tetragonal Cu2PtMn (I4/mmm) was studied in PBEsol, where its lowest optical phonon frequency at Γ (imaginary shown as negative) equals 154.2 cm⁻¹.

tetragonal ZnHgTe2 (P-4m2) (-1.5% equibiaxial strain in (001)) was studied in PBEsol (remark: without LO-TO splitting), where its ω_max(Γ) equals 177 cm⁻¹.

tetragonal PtIr3Si4 (P4/mmm) was studied in PBEsol, where its average DOS within approximately ±0.2 eV of the Fermi level equals 0.539 states/eV per atom.

monoclinic HfO2 (P21/c) (at p = 2 GPa) was studied in GLLB-SC, where its calculated minimum direct energy gap equals 7.123 eV. Experimentally, HfO2 (monoclinic, P21/c) at ambient pressure has a smallest direct gap of 5.61 eV (powder, 300 K, diffuse reflectance).